Calculated properties

Within strained cells' stresses (r2SCAN+rVV10), CaPb3Te4 in Cmmm (temperature: 600, carriers: holes, doping: 19) is found to have a longitudinal modulus, as AMSET was given it of 79 GPa.
Within r²SCAN, the (10-10) surface of YNbN₂ in P6₃/mmc is found to have a work function of 2.9 eV.
β-mercuric peroxide was studied in HSE, where its computed band gap equals 1.9 eV.
Sc6IrO12 in R-3 (temperature: 300) was studied in HSE, where its share of the heat-carrying phonons' scattering that is by four-phonon collisions at 300 K by the Boltzmann equation in HSE06 equals 14.5 % and its free path beyond which half of the heat is carried at 300 K by the Boltzmann equation in HSE06 equals 50.4 nm.
Ag₅ScF₈ in C2 was studied in r²SCAN, where its volume equals 15 Å³/atom.
Within r2SCAN0, CaGa4O7 in C2/c is found to have an electronic permittivity of 2.88, a lowest optical vibration at Γ of 88 cm⁻¹ and a highest vibration at Γ, with the longitudinal shift of 870 cm⁻¹.
Within r²SCAN, Hf3AlC2 MAX phase in P63/mmc is found to have a density of 10.65 g/cm³, an energy above competing phases of -1 meV/atom, a cohesive energy of 7.22 eV/atom and a states at Fermi level of 0.22 per eV per atom. When it is measured, the density is 10.65 g/cm³ (theoretical density from lattice parameters).
Zn₂TeSe in R3m was studied in r²SCAN, where its shear modulus equals 27 GPa and its Young's modulus equals 70 GPa.
CdIn₄P₄S in R3m was studied in r²SCAN, where its density equals 4.70 g/cm³, its energy above competing phases equals 8 meV/atom and its cohesive energy equals 3.17 eV/atom.
CuTl₂P in R3m was studied in Eliashberg theory (on r2SCAN's linear response, with PBEsol's spin-orbit correction), where its Sommerfeld coefficient γ in r2SCAN, with any correction for spin-orbit coupling equals 2.67 mJ/(mol K²), its superconducting temperature by anisotropic Eliashberg theory in r2SCAN, with any correction for spin-orbit coupling equals 1.3 K, its electron-phonon coupling λ equals 0.62, its superconducting temperature by isotropic Eliashberg theory equals 1.2 K, its London penetration depth without defects in r2SCAN, with any correction for spin-orbit coupling equals 82 nm and its coherence length without defects in r2SCAN, with any correction for spin-orbit coupling equals 503 nm.
SrCu₃Mn₄O₁₂ in Im-3 was studied in Meep, on r2SCAN+U with the gap of HSE06, where its wire-grid extinction ratio at 193 nm equals 19.1 dB and its wire-grid transmittance at 193 nm equals 27 %.
Rb₃BP₂ in C2/c was studied in r2SCAN+rVV10, where its formation energy equals -0.5 eV/atom.
Within r2SCANh, InAl₂P₃ in Cc is found to have a magnetic moment of 0.0 μB/atom.
SrCu₂GeS₄ in I-42m was studied in r2SCAN's bands fitted to HSE06's (with spin-orbit coupling), where its band gap of the bands used, in HSE06 with spin-orbit coupling equals 1.87 eV.
Within HSE, In2Te5 in C2/m is found to have a computed least direct gap of 1.59 eV.
Within GGA-PBEsol, B2 ScZn in Pm-3m is found to have a density of 5.09 g/cm³, an energy above competing phases of -54 meV/atom and a states at Fermi level of 0.99 per eV per atom.
cubic spinel AgIn₅S₈ in F-43m was studied in Boltzmann equation in r2SCAN, where its share of the lattice thermal conductivity that is tunnelling between modes at 300 K by the Boltzmann equation in r2SCAN equals 10.98 %, its ratio of the best direction's lattice thermal conductivity to the worst's at 300 K by the Boltzmann equation in r2SCAN equals 1.00, its lattice thermal conductivity in its worst direction at 300 K by the Boltzmann equation in r2SCAN equals 2.29 W/(m K) and its mean width of the phonons, as a share of their frequency, at 300 K by the Boltzmann equation in r2SCAN equals 3.11 %.
Within r²SCAN, PbAu₃O₆ in C2/m is found to have a formation energy of -0.4 eV/atom.
HfSeS in P3m1 was studied in HSE06+D3, where its computed band gap equals 1.3 eV.
Within HSE, monoclinic copper germanium sulphide in Cc is found to have a computed band gap of 1.4 eV. Experimentally, it has a band gap of 1.65 eV (powder, 295 K, quantum-efficiency edge).
Within r²SCAN, YCo₁₂B₆ in R-3m is found to have a formation energy of -0.2 eV/atom.
The (10-10) surface of PdTe5 in P-3m1 was studied in r²SCAN, where its surface energy equals 0.2 J/m2.
Within r²SCAN, h-lithium tetrahydroborate is found to have a volume of 9 Å³/atom.
Within r²SCAN, Ti₈N₅ in R-3m is found to have a bulk modulus of 212 GPa.